Calculations on the Sb4SeTe5(010) surface (C2/m, No. 12) (8.5 Å thick) with PBE yield a valence band maximum below the vacuum level of 4.5 eV.

Calculations on the (100) face of gallium aluminum oxide (GaAlO3) (Pmn2_1, No. 31) (7.7 Å thick) with PBEsol (remark: doubtful: the cells may differ in a second way, such as a distortion that only some of them made, so their differences needn't come from the stated change) yield a valence band maximum below the vacuum level of 6.7 eV.

Calculations on the SnSiGe2(11-20) surface (P3m1, No. 156) (film thickness: 6.2 Å, termination: H) with r2SCAN yield a valence band maximum below the vacuum level of 5.2 eV.

Calculations on the Pb2SeTe(001) surface (P-1, No. 2) (14.5 Å thick) with LDA yield a valence band maximum below the vacuum level of 4.2 eV.

With LDA, we obtain for an I-for-Se substitution (I_{Se}) (site 1 of 3) in a sheet of antimony(III) selenide (5.56% I substitution) (remark: doubtful) a valence band maximum below the vacuum level of 4.6 eV.

Calculations on the wurtzite mercuric selenide(10-10) surface (3.8 Å thick) with PBEsol yield a valence band maximum below the vacuum level of 5.3 eV. Measurements on HgSe (F-43m) find an ionisation energy of 5.8 eV (photoelectric threshold).

With optB86b-vdW, we obtain for an isolated sheet of lanthanum oxide iodide (P4/nmm, No. 129) (layer count 2) a valence band maximum below the vacuum level of 6.6 eV.

Calculations on a sheet of Al2SeS with LDA yield a valence band maximum below the vacuum level of 6.3 eV.

With r2SCAN+D3(BJ), we obtain for the hafnium zirconate(100) surface (Pmmn, No. 59) (3.6 Å thick) a valence band maximum below the vacuum level of 6.4 eV.

With LDA, we obtain for the lanthanum yttriate(11-20) surface (P3m1, No. 156) (5.7 Å thick) a valence band maximum below the vacuum level of 4.1 eV.

Calculations on the wurtzite boron nitride(11-20) surface (10.2 Å thick) with HSE06@PBE yield a valence band maximum below the vacuum level of 7.6 eV.

Calculations on an isolated sheet of CdCl2-type nickel dichloride (R-3m, No. 166) (layer count 3) with PBE+D2 yield a valence band maximum below the vacuum level of 6.5 eV.

Calculations on the rock-salt lead sulphide(110) surface (16.7 Å thick) with RPBE yield a valence band maximum below the vacuum level of 4.4 eV. When PbS (Fm-3m) is measured, the ionisation energy is 5 eV (photoemission threshold).

Calculations on a sheet of β-GaS (P63/mmc) (2 layers) with r2SCAN+rVV10 yield a valence band maximum below the vacuum level of 6.2 eV. When GaS (P63/mmc) is measured, the ionisation energy is 6.5 eV (ultraviolet photoemission in ultrahigh vacuum).

Calculations on the (11-20) surface of In2AlP2As (P3m1) (6.2 Å film) with HSE06@PBE yield a valence band maximum below the vacuum level of 5.7 eV.

Calculations on the (010) surface of Ga2AlP3 (Imm2) (17.5 Å film) with MS2 yield a valence band maximum below the vacuum level of 5.8 eV.

With HSE06@PBE, we obtain for the yttrium orthoniobate(001) surface (P2/c, No. 13) (10.5 Å thick) a valence band maximum below the vacuum level of 8.4 eV.

With r2SCAN, we obtain for the In4NPAs2(11-20) surface (R3m, No. 160) (8.1 Å thick) a valence band maximum below the vacuum level of 5.3 eV.

Calculations on the (100) face of gallium aluminum nitride (GaAlN2) (Pmn2_1, No. 31) (7.9 Å thick) with PBE yield a valence band maximum below the vacuum level of 5.7 eV.

With r2SCAN+rVV10, we obtain for an isolated sheet of tungsten molybdenum sulfide (WMoS4) (Cm, No. 8) (layer count 2) (remark: doubtful) a valence band maximum below the vacuum level of 5.6 eV.

With PBE+D3(BJ), we obtain for a sheet of Sc2SeTe2 (R3m) (1 layer) (remark: doubtful) a valence band maximum below the vacuum level of 5.2 eV.

With WC, we obtain for the yttrium orthoscandate(010) surface (P2_1/m, No. 11) (7.5 Å thick) a valence band maximum below the vacuum level of 4.8 eV.

Calculations on the (111) surface of antifluorite Li2Se (Fm-3m) (13.7 Å film) with SCAN yield a valence band maximum below the vacuum level of 4.8 eV.

With PBE, we obtain for the (001) face of chlorargyrite (silver(I) chloride) (8.4 Å thick) a valence band maximum below the vacuum level of 5.6 eV. As measured, AgCl (Fm-3m) has an ionisation energy of 7.55 eV (UPS).